First-principles data

Crystal & Space group & Case & Method & Remark & Result & measured \\
\hline
C$_7$H$_5$P & Pc & - & DFT-r2SCAN & - & electron effective mass m* 2.35 mₑ & - \\
palladium(II) fluoride & Pa$\bar{3}$ & - & optB88-vdW+SOC & - & DOS near E$_F$ (about ±0.4 eV) 0.758 states/eV per atom & - \\
Cd$_3$Sn$_2$Se$_3$TeS & Cm & - & DFT-HSE06 & - & formation energy -0.48 eV/atom & - \\
Mn$_2$Zr$_2$CGe$_2$ & I4/mmm & - & DFT-r2SCAN & doubtful; without LO-TO splitting & highest phonon wavenumber at q = 0 (without LO–TO splitting) 675 cm⁻¹ & - \\
YScTl$_2$Se$_4$ & P2/m & - & LDA (VWN) & - & orientationally averaged effective hole mass (harmonic average) 0.242 mₑ & - \\
gray As & R-3m & at 1 GPa & TM & - & calculated band gap 0.00 eV & As (amorphous) at ambient pressure: band gap = 1.18 eV (300 K) \\
Hg$_2$NCl & P6$_3$/mmc & - & DFT-PBEsol & - & orientationally averaged effective hole mass (harmonic average) 0.944 mₑ; Hill-averaged shear modulus G$_H$ 9.86 GPa; E$_{VRH}$ 28.03 GPa; elastic tensor component C$_{11}$ 72.63 GPa; elastic tensor component C$_{12}$ 54.07 GPa & - \\
ZnCdTe2 & P-4m2 & -3% uniaxial strain along [110] & DFT (LDA) & - & calculated band gap 0.53 eV & - \\
CoPtNi$_2$Si$_5$ & Imm2 & - & DFT-r2SCAN & - & formation energy -0.35 eV/atom & - \\
C14H26NiO6 & P-1 & - & LDA+U & doubtful & orientationally averaged effective hole mass (harmonic average) 4.533 mₑ & - \\
S & P21/c & at 8 GPa & B1WC & - & calculated band gap 2.74 eV & S (Fddd) at ambient pressure: band gap = 2.5 eV \\
Mn$_2$Fe$_4$CoNi$_5$ & Pmm2 & under uniaxial strain of +1% in the [010] direction, other dimensions fixed & MEAM (force field) & - & ΔE vs. the undeformed cell 0.949 meV/atom; uniaxial stress σ (positive in tension) 2.622 GPa & - \\
TlHCl$_2$ & P2$_1$/m & - & r²SCAN+rVV10 & doubtful: it relaxed to a cell whose proportions differ from the given one's by over 8% & formation energy -0.89 eV/atom & - \\
C$_{10}$H$_{12}$N$_2$O$_8$S$_2$ & P$\bar{1}$ & - & DFT (LDA) & doubtful: it includes the strain energy of another functional's geometry & formation energy -0.56 eV/atom & - \\
Cs$_3$H$_2$F & Immm & - & DFT-PBEsol & doubtful & electron effective mass m* 0.77 mₑ & - \\
InGa$_7$Se$_5$S$_3$ & P3m1 & (0001) biaxial strain, ε = -4.5% & HSE06+D3 & - & strain perpendicular to the (0001) plane 1.982 % & - \\
CaCe$_2$O$_4$ & Fd$\bar{3}$m & - & WC & - & largest atomic spin magnetic moment 0.874 μ_B & - \\
VPt$_3$ & Pmmn & - & DFT-HSE06 & - & average volume per atom 14.4 A^3/atom & VPt3 (Pm-3m): volume = 14.49 Å³/atom (diffraction) \\
Hf$_3$ZrPd$_4$Ge$_4$ & Pm & (001) biaxial strain, ε = +1% & OFR2 & - & calculated band gap 0.00 eV & - \\
RbSc5Te4Se4 & Cm & - & DFT-r2SCAN & - & average volume per atom 29.1 A^3/atom & - \\
Gd3NbO7 & C2221 & +1.5% shear strain between [010] and [100] & TM & - & largest atomic spin magnetic moment 6.749 μ_B & - \\
TaCo$_2$Al$_3$ & P4/mmm & - & DFT-HSE06 & - & DOS near E$_F$ (about ±0.2 eV) 0.241 states/eV per atom & - \\
Nb$_3$B$_4$ & Immm & (100) biaxial strain, ε = -1% & LAK & - & DOS near E$_F$ (about ±0.2 eV) 0.261 states/eV per atom & - \\
HgZn$_4$S$_2$Te$_3$ & R3m & - & DFT-PBEsol & - & average volume per atom 25.5 A^3/atom & - \\
FePt2Co6 & C2/m & - & DFT-PBEsol & - & average volume per atom 11.7 A^3/atom & - \\
Fe$_6$C$_3$N$_2$ & R$\bar{3}$m & - & DFT-HSE06 & - & calculated band gap 0.00 eV & - \\
FeIrZn$_4$ & C2/m & - & DFT-PBEsol & - & average volume per atom 13.0 A^3/atom & - \\
WMg$_6$ & Fm$\bar{3}$m & - & DFT-HSE06 & - & DOS near E$_F$ (about ±0.2 eV) 0.643 states/eV per atom & - \\
HgGaSSe & P6$_3$mc & - & r²SCAN+D3(BJ) & - & formation energy -0.28 eV/atom & - \\
In2Ga2AlSb5 & C2221 & - & DFT-PBEsol & doubtful: it relaxed to a cell whose proportions differ from the given one's by over 8% & formation energy -0.09 eV/atom & - \\
C12H4F4Cl2O2 & P-1 & - & r²SCAN+D3(BJ) & - & average volume per atom 12.4 A^3/atom & - \\
KMnBiCl$_6$ & P312 & alternating spin-up and spin-down (0001) planes & DFT-HSE06 & - & calculated band gap 4.76 eV & - \\